First-principles data

MgWRu₂ [P4/mmm, no. 123] by optB88-vdW (remark: doubtful: it includes the strain energy of another functional's geometry) -> energy of formation -0.13 eV per atom
Mo₈Pd [I4/mmm, no. 139] by r2SCAN+SOC -> volume 15.7 Å³ per atom
Sc₃Ga [Pm3̄m, no. 221] by GGA-PBEsol (remark: doubtful: two programs disagree under PBEsol) -> electron-phonon coupling constant λ 0.800
K₂ZnO₂ [I4/mmm, no. 139] by SevenNet-0 (machine-learned potential) -> shear modulus (Hill average) 12.28 GPa, Young's modulus (Hill average) 32.06 GPa, elastic constant C11 37.40 GPa, elastic constant C12 13.88 GPa, elastic constant C13 19.12 GPa, elastic constant C33 90.29 GPa
Sc₅SbP₄ [Immm, no. 71] by LDA -> energy of formation -1.47 eV per atom
YCuNiB₂C [I4̄m2, no. 119] by r²SCAN -> volume 11.1 Å³ per atom
Fr₄AuBr₃ [Cmmm, no. 65] by r²SCAN -> volume 51.6 Å³ per atom
Ba₂YAlO₅ [Imma, no. 74] by MACE-MPA-0 (machine-learned potential) (remark: without LO-TO splitting) -> top optical phonon 741 cm⁻¹
SrMgZn₂ [R3̄m, no. 166], lattice parameters set to SrMgCu₂ values by BLYP -> density of states within about 0.2 eV of the Fermi level 0.666 states/eV per atom, mean Fermi velocity 5.128 10⁵ m/s
Cu₃Sc₂AlO₆ [C2/m, no. 12] by GGA-PBEsol -> mean electronic relative permittivity 6.046, mean lattice thermal conductivity at 300 K 12.74 W/(m K), mean lattice thermal conductivity at 300 K with a single isotope of each element 12.85 W/(m K), long-wavelength refractive index (mean over directions) 2.459
ZnCN₂ [I4̄2d, no. 122], at a pressure of 2 GPa by HSE06 -> volume 13.0 Å³ per atom [measured: ZnCN2 (I-42d) at ambient pressure: volume 13.16 Å³/atom (293 K, diffraction)]
CdZr₂Au₃ [P4/mmm, no. 123] by GGA-PBEsol -> energy of formation -0.47 eV per atom
WAl₃ [Pm3̄m, no. 221] by vdW-DF3-opt2 -> lowest optical phonon at the zone centre (negative if imaginary) 179.9 cm⁻¹
Y3Lu3WO12 [R3] by r²SCAN (remark: doubtful) -> hole mass (harmonic mean over directions) 2.309 m_e
Ti₅Ta [Cmmm, no. 65] by EAM (force field) (remark: without LO-TO splitting) -> top optical phonon 288 cm⁻¹
MgHfPtZn [F-43m], +0.75% biaxial strain in the (001) plane by HSE12s -> density of states within about 0.2 eV of the Fermi level 0.376 states/eV per atom, mean Fermi velocity 5.086 10⁵ m/s, energy relative to the unstrained cell 0.672 meV/atom, mean in-plane stress, positive in tension 0.877 GPa